{"formula": "ZnSiAsSb", "sg": "Cc", "xc": "DFT (PBEsol)", "calculated min. direct gap [eV]": 0.762}
{"formula": "SrGeAs2O8", "sg": "C2/m", "xc": "hybrid DFT (HSE06)", "calculated min. direct gap [eV]": 5.095}
{"formula": "GeSi2", "sg": "I-4m2", "case": "+2.4% [001] uniaxial strain, lateral dimensions fixed", "xc": "PBE0", "calculated min. direct gap [eV]": 1.994}
{"formula": "ScPO4", "sg": "P2_1/c", "xc": "hybrid DFT (HSE06)", "calculated min. direct gap [eV]": 5.116}
{"formula": "ordered NaMg0.5Hg0.5F3", "sg": "R3", "case": "+0.5% uniaxial deformation along [1-100]", "xc": "evGW0@r2SCAN", "calculated min. direct gap [eV]": 7.154}
{"formula": "SnS", "sg": "Cmc2_1", "case": "under biaxial strain of -3% in the (001) plane", "xc": "optB88-vdW", "calculated min. direct gap [eV]": 1.275, "measured": "unstrained SnS (α, orthorhombic): smallest direct gap = 1.3 eV"}
{"formula": "NaCaInF6", "sg": "P3", "xc": "DD-r2SCANH", "calculated min. direct gap [eV]": 10.16}
{"formula": "Rb2LiInF6", "sg": "Fm-3m", "xc": "B1WC", "calculated min. direct gap [eV]": 7.510}
{"formula": "polar orthorhombic HfO2", "sg": "Pca2_1", "case": "-3% uniaxial deformation along [001]", "xc": "vdW-DF3-opt2", "calculated min. direct gap [eV]": 4.587, "measured": "unstrained HfO2 (monoclinic, P21/c): smallest direct gap = 5.61 eV (powder, 300 K, diffuse reflectance)"}
{"formula": "geikielite (MgTiO3)", "sg": "R-3", "case": "+1% biaxial strain in the (11-20) plane", "xc": "DFT-LDA", "calculated min. direct gap [eV]": 3.602, "measured": "unstrained MgTiO3 (geikielite, R-3): band gap = 3.7 eV"}
{"formula": "tetragonal YOF", "xc": "TASK", "calculated min. direct gap [eV]": 7.106, "measured": "YOF (R-3m): band gap = 7.2 eV (powder)"}
{"formula": "RhBr3", "sg": "C2/m", "case": "P = 1 GPa", "xc": "HSE06+D3", "calculated min. direct gap [eV]": 2.693}
{"formula": "HfGeO4", "sg": "I41/amd", "case": "on the lattice of HfSiO4", "xc": "B1WC", "calculated min. direct gap [eV]": 6.682}
{"formula": "B8 BaO", "case": "+1.2% uniaxial deformation along [1-100]", "xc": "DFT (r2SCAN)", "calculated min. direct gap [eV]": 2.907, "measured": "unstrained BaO (NaCl type, Fm-3m): smallest direct gap = 3.98 eV (single crystal, 2 K, direct gap at X point)"}
{"formula": "CsB2NbO6", "sg": "R-3m", "xc": "GW (G0W0@HSE06)", "calculated min. direct gap [eV]": 4.663}
{"formula": "GaSiCN", "sg": "P3m1", "xc": "sX-LDA", "calculated min. direct gap [eV]": 3.701}
{"formula": "AlB3N4", "sg": "P-43m", "xc": "HSE06@PBE", "calculated min. direct gap [eV]": 5.002}
{"formula": "CaMg2Sb2", "sg": "P-3m1", "case": "under biaxial strain of +3% in the (0001) plane", "xc": "GW (G0W0@PBE)", "calculated min. direct gap [eV]": 1.379}
{"formula": "CaZn3SeTe3", "sg": "R3m", "case": "-0.8% biaxial strain in the (0001) plane", "xc": "HSEsol", "calculated min. direct gap [eV]": 2.115}
{"formula": "CaH4O2BrCl", "sg": "Cm", "xc": "SOGGA11-X", "calculated min. direct gap [eV]": 7.764}
{"formula": "CuAu-ordered GaAlN2", "sg": "P-4m2", "case": "+2.25% shear strain between [100] and [001]", "xc": "hybrid DFT (HSE06)", "calculated min. direct gap [eV]": 4.144}
{"formula": "MgMoTeO6", "sg": "P312", "case": "on the lattice of MgMnTeO6", "xc": "DFT (r2SCAN)", "calculated min. direct gap [eV]": 0.865}
{"formula": "Na2CdSnS4", "sg": "I-4", "case": "+3.38% shear strain between [110] and [001]", "xc": "HISS", "calculated min. direct gap [eV]": 3.482}
{"formula": "KMgBiBr6", "sg": "P312", "xc": "r2SCAN0", "calculated min. direct gap [eV]": 5.370}